First-principles data

formula & space group & system & method & remark & mean atomic volume [Å³/atom] & observed \\
\hline
Pu2C3-type La2C3 & - & (001) biaxial strain, ε = -0.8% & PET-MAD-S 1.6 (machine-learned potential) & - & 16.8 & unstrained La2C3 (I-43d): volume = 17.14 Å³/atom (diffraction) \\
Fe3Co2Ni & P4/mmm, No. 123 & - & EAM (force field) & - & 11.4 & - \\
Al2PSb & P-4m2, No. 115 & ordering with Pm symmetry, 67% of pairs unlike & PBEsol & - & 24.6 & - \\
TiTaW2Mo4 & R-3m, No. 166 & (0001) biaxial strain, ε = +0.5% & PBEsol & - & 15.7 & - \\
ZnIn6SnN8 & P3m1, No. 156 & - & GFN1-xTB (tight binding) & - & 16.2 & - \\
PbSi4 & R3m, No. 160 & - & PET-OMat-S (machine-learned potential) & - & 24.0 & - \\
Hf5Co4Ni & P4/mmm & +1% biaxial strain in the (001) plane & PET-OMat-S (machine-learned potential) & - & 15.9 & - \\
mäkinenite (NiSe) & - & - & PBEsol & - & 15.3 & NiSe (P63/mmc): volume = 15.55 Å³/atom (diffraction) \\
Cu4AlGa3O8 & P-3m1 & - & PBE & - & 11.1 & - \\
Ag3Cu2Cl5 & C2/m, No. 12 & (010) biaxial strain, ε = -3% & PBEsol & - & 20.3 & - \\
Ga2AlN3 & R3, No. 146 & (0001) biaxial strain, ε = -1.2% & PBE & - & 11.2 & - \\
VCoAg & Imm2 & +3% biaxial strain in the (001) plane & PBE & doubtful & 14.3 & - \\
GeBi4Te7 & P-3m1, No. 164 & - & rev-vdW-DF2 & - & 33.3 & - \\
WTiO4 & Pmn21, No. 31 & (001) biaxial strain, ε = +1% & r2SCAN & - & 10.9 & - \\
Ca2In2O5 & I4/mmm, No. 139 & - & LDA & - & 14.2 & - \\
SiC & P63/mmc & - & PBE & - & 8.5 & SiC (27-layer polytype, R3m): volume = 10.34 Å³/atom (diffraction) \\
δ′-Ti2N & I41/amd & - & LDA & - & 12.1 & volume = 12.58 Å³/atom (diffraction) \\
Ni3Zn3Sn2 & Pmm2, No. 25 & uniaxially strained by +2% along [001] & MACE-MPA-0 (machine-learned potential) & - & 15.0 & - \\
NbRe3 & Cmmm & - & SevenNet-l3i5 (machine-learned potential) & - & 15.7 & - \\
Cd2SSe & P-4m2, No. 115 & - & PET-MAD-S 1.6 (machine-learned potential) & - & 27.0 & - \\
WMoS2Se2 & P-6m2, No. 187 & (0001) biaxial strain, ε = +1.5% & GFN1-xTB (tight binding) & doubtful: it relaxed to a cell whose proportions differ from the given one's by over 8% & 18.7 & - \\
InCu7O4 & P2/m, No. 10 & uniaxially strained by +3% along [001] & PBE & - & 14.7 & - \\
MgIr6Ga6 & P6/mmm, No. 191 & at 16 GPa & MACE-MPA-0 (machine-learned potential) & - & 15.0 & - \\
InGaO3 & R32 & - & PBE & - & 11.6 & InGaO3 (P63/mmc): volume = 11.42 Å³/atom (diffraction) \\
HfZrO4 & P-4m2, No. 115 & (001) biaxial strain, ε = +1.6% & PBE & - & 11.7 & - \\
Cs4PF & Pmn21, No. 31 & (001) biaxial strain, ε = +1.5% & PBEsol & - & 44.8 & - \\
Pb2ZrTiO6 & Pmm2, No. 25 & (010) biaxial strain, ε = +2% & PET-OMAD-S+D3(BJ) (machine-learned potential) & - & 13.5 & - \\
In7AlP7As & Pm, No. 6 & - & MACE-MPA-0 (machine-learned potential) & - & 26.2 & - \\
B2 RuAl & Pm-3m & - & SCAN & - & 13.1 & volume = 13.39 Å³/atom (diffraction) \\
AsSbSe2Te & R3m, No. 160 & - & LDA & - & 24.8 & - \\
Ga2NAs & Cm, No. 8 & - & PBEsol & - & 16.4 & - \\
PbSi7C8 & Pm & - & LDA & - & 10.8 & - \\